First-principles data

PBEsol+DMFT predicts that hcp Ti has a maximum PM-phase persistent d-shell moment of 0.143 μB, a maximum short-time (τ = 0) d-shell moment of 1.677 μB and a quasiparticle mass enhancement of 1.204.
PET-OMAD-S (machine-learned potential) predicts that yttrium scandium phosphide (Y3ScP4) (Pm-3m, cubic) has a formation enthalpy of -1.62 eV/atom.
vdW-DF-cx predicts that Sr2AsBr (R-3m) (+3.6% biaxial strain in the (0001) plane, other dimensions held) has a calculated smallest valence-to-conduction band gap at the same k-point of 1.338 eV.
DFT (PBEsol) gives Hg4S2SeTe (R3m, rhombohedral) a cell volume per atom of 28.4 Å^3/atom.
DFT (r2SCAN) gives intermetallic TiTa2Mo5 (I4/mmm, tetragonal) (remark: doubtful: the average over energy may be far from the value at the Fermi level itself, and can even change the other way) a N(E) within ~0.2 eV of EF of 0.764 states/eV per atom.
DFT (PBEsol) gives Ba2CuO3 (Immm) a bulk modulus B of 94 GPa.
DFT-LDA gives PtHfSSe3 (P3m1, trigonal) a cell volume per atom of 21.3 Å^3/atom.
hybrid DFT (HSE06) gives CrNa2OCl5 (Cm, monoclinic) a formation enthalpy of -1.37 eV/atom.
DFT (PBEsol) predicts that Cs2AsF5 (I4mm) has a bulk modulus B of 17 GPa.
DFT (r2SCAN) predicts that VNbHfSrO8 (Cm, monoclinic) has a conduction-band effective mass of 1.53 mₑ.
hybrid DFT (HSE06) predicts that TaZnAl2 (I-4m2) (remark: without LO-TO splitting) has a top zone-centre optical mode of 370 cm⁻¹.
DFT (PBEsol) predicts that chromium copper arsenide (CrCu3As2) (P-4m2, tetragonal) has a bulk modulus B of 124 GPa.
DFT (r2SCAN) gives gold rhodium oxide (AuRhO2) (P63/mmc, hexagonal) a directional harmonic mean hole mass ⟨1/mh*⟩⁻¹ of 4.179 mₑ.
DFT (PBEsol) predicts that intermetallic Ag4Ni (Fmmm, orthorhombic) (remark: doubtful: the k-mesh, or the interpolation on it, may be too coarse) has an a of 4.013 Å, a unit cell dimension b of 4.010 Å and a unit-cell edge length c of 19.07 Å.
DFT (r2SCAN) gives intermetallic Mg2Y (I4/mmm, tetragonal) a ρ(300 K) of 17.0 uOhm cm.
r2SCAN+D3(BJ) gives strontium bismuth oxide (SrBi2O4) (C2/m, monoclinic) (+2% axial strain along [001] at fixed cross-section) (remark: without LO-TO splitting) a top zone-centre optical mode of 679 cm⁻¹.
DFT (PBEsol) gives Cu2GeTe3 (Imm2, orthorhombic) a cell volume per atom of 26.2 Å^3/atom.
hybrid DFT (HSE06) predicts that Cd2SSe (I41/amd, tetragonal) (at p = 2 GPa) has a cell volume per atom of 21.1 Å^3/atom.
DFT (PBEsol) gives Mn2Co3Al (Cmmm) (+2.25% biaxial strain in the (100) plane) a cell volume per atom of 11.5 Å^3/atom.
DFT (PBEsol) predicts that Zn5S2Te3 (I-4m2) (remark: doubtful) has a total (electronic + ionic) dielectric constant of 11.1.
sX-LDA gives Zn2InNO2 (Cmc21) a calculated electronic band gap of 1.52 eV.
DD-r2SCANH predicts that Sr2CN2ClBr (Cm, monoclinic) has a calculated electronic band gap of 6.84 eV.
Experimentally, Ga2O3 (C2/m) has a volume of 10.44 Å³/atom (273 K, diffraction). DFT (r2SCAN) predicts that Ga2O3 (R-3) has a cell volume per atom of 10.1 Å^3/atom.
DFT (PBEsol) gives intermetallic HfPd2Ag (P4/mmm, tetragonal) a N(E) within ~0.2 eV of EF of 0.803 states/eV per atom, an average Fermi velocity of 3.692 10⁵ m/s, a second-order elastic constant C11 of 234.0 GPa, a second-order elastic constant C12 of 103.5 GPa, a second-order elastic constant C13 of 164.2 GPa and a second-order elastic constant C33 of 201.5 GPa.